compound, symmetry, system, method, remark, result, measured
Cr3Ti3S, Cm, "(010) slab, 11.4 Å thick film", DFT-LDA, doubtful, surface energy per unit area 1.69 J/m2, -
SiGe, Pmma, "(100) slab, hydrogen-terminated film, 9.9 Å thick", PET-OMat-S (machine-learned potential), -, surface formation energy with respect to the bulk and H2 molecules 0.154 J/m2, -
HfSn2Te5Se, -, sheet, PET-OMat-S (machine-learned potential), -, ΔH_f -0.37 eV atom⁻¹, -
VOF, R-3m, -, GGA-PBEsol, -, max. atomic spin moment m_s 1.926 Bohr magnetons, -
Mo3WS8, Pmm2, "neutral antisite W on the Mo sublattice (site 1 of 3), cell size N_atoms = 24", HSE06@PBE, -, calculated widest gap in the density of states around E_F 1.371 eV; calculated gap between the highest occupied and lowest unoccupied levels 1.371 eV, -
GaInAs2, P3m1, -, GGA-PBE, -, ΔH_f -0.26 eV atom⁻¹, -
wurtzite MgTe, P6_3mc, "(10-10) slab, 4.0 Å thick film", PET-OMat-S (machine-learned potential), -, surface energy per unit area 0.25 J/m2, -
CrVP2Se8, C2, "two-dimensional (2D) nanosheet, 2 monolayers", DFT-LDA, -, magnetic moment per atom 0.40 μB/atom, -
α-Bi, -, "(10-11) slab, 18.9 Å thick film", DFT-LDA, -, electronic density of states near the Fermi level (within about 0.2 eV) 0.240 states/eV per atom, -
ZrO2, Ccce, "N substituting for O, under -3.6% of biaxial strain in the (110) plane, 1 in 16", GGA-PBE, doubtful, max. atomic spin moment m_s 0.223 Bohr magnetons, -
WSeTe, P6_3mc, "two-dimensional (2D) nanosheet, 2 monolayers", HSE06@PBE, doubtful, EA 2.91 eV, -
Sn2GeSeTe2, P3m1, "(11-20) slab, 4.3 Å thick film", HSE, -, EA 3.73 eV, -
MoVN2, P6_3/mmc, "neutral vacancy on the vanadium sublattice, cell size N_atoms = 32", GGA-PBE, doubtful, net spin magnetization integrated over the cell 2.039 Bohr magnetons, -
Ge5C, Imm2, "(100) surface, 5.7 Å film", GGA-PBE, -, surface energy per unit area 0.90 J/m2, -
WTaAs2, Pmm2, "Nb incorporated on the Ta sublattice, 25% Nb doping", TPSS, -, electronic density of states near the Fermi level (within about 0.4 eV) 0.409 states/eV per atom, -
ScS, Immm, -, GGA-PBE, -, cell volume per atom 17.8 A^3/atom, ScS (Fm-3m): volume = 17.23 Å³/atom (diffraction)
rhombohedral AlBiO3, R3c, "Pb incorporated on the Bi sublattice, 1 out of 8", DFT-LDA, -, net spin magnetization integrated over the cell 0.929 Bohr magnetons; max. atomic spin moment m_s 0.242 Bohr magnetons, -
Pb4TeSSe2, I4/mmm, -, r²SCAN, -, reciprocal of the direction-averaged inverse hole effective mass 0.124 m_e, -
ZnMgCl4, C2/m, -, DFT-LDA, doubtful, reciprocal of the direction-averaged inverse hole effective mass 1.284 m_e, -
GaInCdSe4, I-4, -, AM05, doubtful: it includes the strain energy of another functional's geometry, formation energy referenced to the I-4 phases of CdIn2Se4 and CdGa2Se4 -0.437 meV per atom, -
VTiO4, Pc, -, MACE-MPA-0 (machine-learned potential), -, wavenumber of the lowest-lying optical phonon at the Brillouin zone centre (negative if imaginary) 74.01 cm⁻¹, -
Sb4SSe3Te2, P1, "neutral antisite Te on the Se sublattice (site 1 of 3), 30-atom cell, μ_i = μ_i(pure element)", r2SCAN+rVV10, doubtful: it includes the strain energy of another functional's geometry, E_form 0.28 eV, -
Zr3Cl4F2, -, sheet, PBEsol+SOC, -, EA 2.93 eV, -
YSc2N3, P4/mmm, -, r²SCAN, -, unit-cell edge length a 3.299 angstrom; unit-cell edge length c 13.92 angstrom, -